At the r2SCAN+rVV10 level, NbSbS2 (P63/mmc) shows an atomic volume of 20.7 A^3/atom.
At the r2SCAN+rVV10 level, KSbCl4 (Ama2) shows an atomic volume of 28.2 A^3/atom.
According to DFT (r2SCAN), fluorite-type RaF2 has an atomic volume of 21.8 A^3/atom. Experimentally, it has a volume of 21.65 Å³/atom (diffraction).
At the DFT (r2SCAN) level, La3BiN (lanthanum bismuth nitride) (Pm-3m) shows an atomic volume of 26.8 A^3/atom.